Pd2PtYb (No. 123), +1.6% (001) biaxial strain, out-of-plane dimension fixed
functional: LDA+SOC
mean Fermi velocity: 0.643 10⁵ m/s
energy relative to the unstrained cell: 9.361 meV/atom
mean in-plane stress, positive in tension: 5.636 GPa

Ge2MgSc2 (No. 127)
functional: DFT-r2SCAN
lattice constant a: 6.966 Å
lattice constant c: 3.978 Å
density: 4.463 g/cm³
mean distance to the nearest neighbour: 2.653 Å
shortest distance from Mg to its first shell of neighbours: 2.752 Å
longest distance from Mg to its first shell of neighbours: 2.752 Å

In4Ir2Mn (No. 166)
functional: BEEF-vdW
remark: not the ground state
volume: 19.6 Å³/atom

Ca2O9SrTl4 (No. 155)
functional: rSCAN
electron effective mass: 0.31 m_e

CuAgIrBr6 (R3), -2.4% biaxial strain in the (0001) plane
functional: r2SCAN+D3(BJ)
strain normal to the (0001) plane: 2.296 %

L12-ordered Au3Cu
functional: DFT-HSE06
volume: 16.3 Å³/atom
measured: volume = 15.76 Å³/atom (diffraction)

Co7W (No. 139)
functional: PET-OMat-S (machine-learned potential)
bulk modulus: 190 GPa

ordered SrZnGe0.5Sn0.5 (No. 187)
functional: SG4
volume: 25.6 Å³/atom

Li2MgS4Si (No. 82), +2% (001) biaxial strain, out-of-plane dimension fixed
functional: DFT-HSE06
remark: doubtful: two programs disagree under PBEsol
energy relative to the unstrained cell: 4.156 meV/atom

Y2OIBr (C2/m)
functional: r2SCAN+D3(BJ)
theoretical smallest direct gap: 0.247 eV

Au2CsP (No. 141)
functional: DFT-HSE06
theoretical band gap: 1.64 eV

PbSe3Sn2 (No. 164)
functional: SCAN
remark: doubtful: it includes the strain energy of another functional's geometry
formation energy: -0.42 eV/atom

FeRu3 (No. 25)
functional: MACE-MPA-0 (machine-learned potential)
bulk modulus: 248 GPa

ordered HgGeP0.5As1.5 (No. 7)
functional: DFT-PBEsol
formation energy: 0.03 eV/atom

Y2Pt2In (P4/mbm)
functional: SevenNet-l3i5 (machine-learned potential)
shear modulus (Hill average): 26.65 GPa
Young's modulus (Hill average): 73.10 GPa
elastic constant C11: 122.1 GPa
elastic constant C12: 85.50 GPa
elastic constant C13: 79.16 GPa
elastic constant C33: 122.4 GPa

C6H16I2N2Pd (No. 15), under 2 GPa pressure
functional: rVV10
remark: doubtful
hole mass (harmonic mean over directions): 1.790 m_e

CuHfInPt (No. 93)
functional: DFT-r2SCAN
density: 13.06 g/cm³
mean distance to the nearest neighbour: 2.769 Å
lattice constant a: 6.572 Å
lattice constant c: 6.499 Å

ordered Hf0.25Ti0.75O2 (No. 71)
functional: DD-RSH-CAM
theoretical band gap: 4.48 eV

Ac2FeNaSe6 (No. 225)
functional: HISS
largest spin moment on one atom: 3.561 μB

C4F6 (No. 166), under 6 GPa pressure
functional: HSE06+D3
theoretical smallest direct gap: 7.495 eV

Ir3PtAl4 (P2/m)
functional: DFT-r2SCAN
density of states within about 0.2 eV of the Fermi level: 0.324 states/eV per atom

La2Co2SiGeP2 (P21/m), spins alternating (010) planes
functional: DFT-PBEsol
volume: 18.6 Å³/atom

Fe6AlGaB (P-6), spins ferromagnetic
functional: DFT-PBEsol
lattice constant a: 6.352 Å
lattice constant c: 2.824 Å
density: 7.447 g/cm³
mean distance to the nearest neighbour: 2.245 Å

HfO6Pd2 (No. 162)
functional: DFT (LDA)
elastic constant C13: 198.4 GPa
elastic constant C33: 247.7 GPa
elastic constant C44: 147.8 GPa
Poisson's ratio (Hill average): 0.320
longitudinal speed of sound in a polycrystal: 6.651 km/s
transverse speed of sound in a polycrystal: 3.424 km/s

Au3Mo (No. 59)
functional: SevenNet-0 (machine-learned potential)
remark: doubtful: it relaxed to a cell whose proportions differ from the given one's by over 8%
lowest optical phonon at the zone centre (negative if imaginary): 40.99 cm⁻¹

AgCuGa4Pt2 (No. 6)
functional: HSE12s
density of states within about 0.2 eV of the Fermi level: 0.220 states/eV per atom

AsMnSrZn (No. 129)
functional: MACE-MPA-0 (machine-learned potential)
elastic constant C44: 9.97 GPa
Poisson's ratio (Hill average): 0.334
longitudinal speed of sound in a polycrystal: 3.895 km/s
transverse speed of sound in a polycrystal: 1.945 km/s
elastic Debye temperature: 235.5 K

GeC (germanium carbide) (No. 156), lattice fixed to that of SiC
functional: DFT-HSE06
electron effective mass: 0.46 m_e

NbSe12Y6 (No. 148)
functional: MACE-MPA-0 (machine-learned potential)
elastic constant C44: 15.81 GPa
Poisson's ratio (Hill average): 0.364
longitudinal speed of sound in a polycrystal: 3.426 km/s
transverse speed of sound in a polycrystal: 1.586 km/s
elastic Debye temperature: 177.1 K

Co4PtNi (P-6m2)
functional: DFT (LDA)
formation energy: 0.06 eV/atom

C10H6As4O4 (Fmmm), -1.2% biaxial strain in the (001) plane
functional: rVV10
volume: 14.6 Å³/atom

Fe2Pt7 (P-31m), +0.5% uniaxial strain along [0001]
functional: DFT-PBEsol
mean transverse strain: -0.152 %